Simulation summary

Compound	Space group	Case	Theory	Remark	Result	observed
demicheleite-(Br) (BiSBr)	-	-	r²SCAN+D3	-	lattice constant a 8.246 Å; lattice constant b 4.060 Å; lattice constant c 9.848 Å	a = 8.155, b = 4.064, c = 9.86 Å (powder X-ray diffraction, on the paper's own axes)
Zr-Pd compound ZrPd	Cmcm, #63	-	HSE	-	formation energy -0.76 eV per atom	ZrPd (Cm): formation enthalpy -122.6 kJ/mol (high-temperature mixing calorimetry at 1400 K)
Cr2N (chromium nitride)	P-31m, #162	-	HSEsol	-	computed band gap 0.00 eV	band gap 0 eV (metallic, no gap)
CuCd(SeO3)2	P21/c, #14	on the r2SCAN structure	B3LYP	-	computed band gap 3.96 eV	-
sulvanite Cu3VS4	P-43m	-	RPBE	without LO-TO splitting	highest zone-center phonon frequency 428 cm⁻¹	-
GdScS3 (gadolinium scandium sulfide)	Pnma, #62	-	HSE06+D3	-	computed band gap 2.71 eV	band gap 2.1 eV (optical band gap)
PbF2 (lead fluoride)	Fm-3m, #225	-	LAK	-	longitudinal speed of sound 3.75 km/s; transverse speed of sound 1.77 km/s; Debye temperature 227 K	longitudinal speed of sound 3.431 km/s (fluorite, single crystal, 300 K, Hill average of single-crystal constants, ultrasonic pulse), transverse speed of sound 1.72 km/s (fluorite, polycrystal), Debye temperature 230 K (fluorite, low-temperature limit)
brownmillerite Sr2Co2O5	Ima2, #46	-	BEEF-vdW	-	formation energy -1.87 eV per atom	-
fluorite-type SrCl2	Fm-3m, #225	-	r²SCAN-L	-	computed band gap 5.69 eV	band gap 7.5 eV (Cl K and L2)
NaClO3	P213	-	r²SCANh	-	computed band gap 7.29 eV	-
A15 Nb3Pb	-	-	BEEF-vdW	-	formation energy 0.16 eV per atom	formation enthalpy -41.6 kJ/mol (high-temperature direct synthesis calorimetry)
Si	-	-	LDA	-	highest phonon at Γ with LO-TO splitting 514 cm⁻¹	zone-centre LO phonon 15.53 THz (degenerate LO and TO at zone centre)
B2 IrAl	Pm-3m, #221	-	PBE0	-	formation energy -1.22 eV per atom	formation enthalpy -185.5 kJ/mol (powder, direct synthesis calorimetry)
Ti3GeC2	P63/mmc	-	RPBE	-	elastic constant C33 308 GPa; elastic constant C44 122 GPa; elastic constant C66 126 GPa	-
K3B6O10Br	R3m, #160	-	HSEsol	-	formation energy -2.52 eV per atom	-
Bi3(TeO6)(BO3)	P63, #173	-	GGA-PBE	-	formation energy -1.43 eV per atom	-